Computed values

DFT-PBEsol gives the (100) facet of MoSi₄W (space group #12) (film 15.7 angstroms in thickness) a workfunction of 4.5 eV. DFT-PBEsol predicts that the (11-20) surface of FeSe (space group P63/mmc) (7.4 Å film) has a workfunction of 4.7 eV. When FeSe (P4/nmm) is measured, the work function is 5.05 eV (on the (001) face, by laser photoemission, on a cleaved crystal).